Computed values

Task: estimate the r²SCAN result for orthorhombic RbAgSiP2 in Cccm.
Answer: ΔE_f -0.39 eV per atom

Task: estimate the r²SCAN result for tetragonal Pt2CuGa4 in P4/mmm.
Answer: bulk elastic modulus 136 GPa

Task: estimate the PBE result for monoclinic Mg2Hf2Ta2O11 in C2/m (NM calculation).
Answer: density ρ 6.90 g/cm³ and cohesive energy E_c 6.96 eV per atom

Q: What does r²SCAN give for hexagonal CeBr3 (cerium(III) bromide) in P63/m?
A: The density ρ is 5.07 g/cm³, the energy relative to the most stable decomposition products is -208 meV/atom and the cohesive energy E_c is 4.20 eV per atom.
In experiments on CeBr3 (P63/m), the density is 5.23 g/cm³ (single crystal).

Q: What does PBE give for ScTaIr4Pt2 in P4/mmm?
A: The atomic volume is 15.4 A^3/atom.

Q: What does r²SCAN give for monoclinic ordered Cs0.25Na0.25Li0.5N3 in C2?
A: The atomic volume is 16.3 A^3/atom.

Q: What does HSE06 give for OsSbS in P21/c?
A: The calculated smallest direct band-gap energy E_g,dir is 2.01 eV.
In experiments on it, the band gap is 1.2 eV (thermal gap, from data above 700 K, resistivity vs temperature).

Q: What does r²SCAN give for tetragonal ZrHgSnTe in P4/nmm?
A: The modulus of rigidity is 28 GPa and the modulus of elasticity in tension is 70 GPa.

Q: What does r²SCAN give for hexagonal YFe2Co3 in P6/mmm?
A: The density ρ is 7.37 g/cm³, the energy relative to the most stable decomposition products is 36 meV/atom, the cohesive energy E_c is 4.75 eV per atom and the density of states at the Fermi energy is 0.46 per eV per atom.

Task: estimate the r2SCAN+rVV10 result for triclinic InPO4·H2O in P-1.
Answer: atomic volume 10.1 A^3/atom
As measured, InPO4·H2O (P-1) has a volume of 10.28 Å³/atom (diffraction).

Task: estimate the PET-OMAD, Reuss's bound at 300 K (on a structure that the potential relaxed and DFT didn't) result for trigonal Ba3Rh5In in P-3m1.
Answer: K_R (300 K, MLIP) 113 GPa

Task: estimate the HSE06 result for tetragonal Ru3Ga2Ge3 in P-4n2.
Answer: calculated smallest direct band-gap energy E_g,dir 0.91 eV

Task: estimate the r2SCAN+rVV10 result for orthorhombic BaLaCuTe3 in Cmcm.
Answer: density ρ 6.05 g/cm³, energy relative to the most stable decomposition products -1 meV/atom and cohesive energy E_c 4.54 eV per atom

Q: What does PBE give for Rb4ZnO3 in Cc?
A: The density ρ is 3.85 g/cm³, the energy relative to the most stable decomposition products is 26 meV/atom and the cohesive energy E_c is 2.84 eV per atom.

Task: estimate the r2SCAN+U result for triclinic Ni3TeO6 (nickel orthotellurate) in P1.
Answer: calculated bandgap energy 2.29 eV
As measured, Ni3TeO6 (R3) has a band gap of 2.6 eV (single crystal, optical transmittance).

Task: estimate the r2SCAN+U result for rhombohedral SrNiF6 in R-3.
Answer: magnetic moment per atom 0.00 Bohr magnetons per atom